Calculated properties

Crystal, Space group, Theory, Anisotropic Eliashberg Tc [K], experiment
SrTc2P2, I4/mmm, anisotropic Eliashberg theory in PBEsol, 3.6, -
YCuPb, P63mc, anisotropic Eliashberg theory in PBEsol, 0.0, -
Ca2GaAlSi2, P-6m2, anisotropic Eliashberg theory in PBEsol, 2.5, -
Au2HgTl2Bi, R3m, anisotropic Eliashberg theory in PBEsol, 1.3, -
YCoBN, P4/nmm, anisotropic Eliashberg theory in PBEsol, 0.0, -
LaTc4Si2, Cmmm, anisotropic Eliashberg theory in PBEsol, 6.1, -
LiIrGa2, Fm-3m, anisotropic Eliashberg theory in PBEsol, 3.9, "superconducting temperature = 2.94 K (by heat capacity, on a polycrystal)"
TiP-type HfP, P63/mmc, anisotropic Eliashberg theory in PBEsol, 0.0, -
Zr2Nb5Zn, P4/mmm, anisotropic Eliashberg theory in PBEsol, 9.6, -
LiZnAl2, P4/mmm, anisotropic Eliashberg theory in PBEsol, 0.3, -
YbIrIn5, P4/mmm, anisotropic Eliashberg theory in PBEsol, 0.0, -
Pb3InTe4, Pm-3m, anisotropic Eliashberg theory in PBEsol, 6.2, -
RaPd2Cd2, I4/mmm, anisotropic Eliashberg theory in PBEsol, 0.0, -
SrRh3Ga2, P6/mmm, anisotropic Eliashberg theory in PBEsol, 4.8, -
ThBiSb, I4/mmm, anisotropic Eliashberg theory in PBEsol, 0.0, -
Mg3Ga2Al4, P-62m, anisotropic Eliashberg theory in PBEsol, 0.3, -
Zr2P3S, P4mm, anisotropic Eliashberg theory in PBEsol, 3.1, -
Sr2GaGe, Amm2, anisotropic Eliashberg theory in PBEsol, 0.0, -
TaNb2, I4/mmm, anisotropic Eliashberg theory in PBEsol, 11.3, -
MgNiPdSn, F-43m, anisotropic Eliashberg theory in PBEsol, 0.6, -
BaRu2P2, I4/mmm, anisotropic Eliashberg theory in PBEsol, 0.0, -
ScPd2Be2Al, Cmmm, anisotropic Eliashberg theory in PBEsol, 4.2, -
LaBi3, Pm-3m, anisotropic Eliashberg theory in PBEsol, 2.7, -
RaRu2Sb2, I4/mmm, anisotropic Eliashberg theory in PBEsol, 0.0, -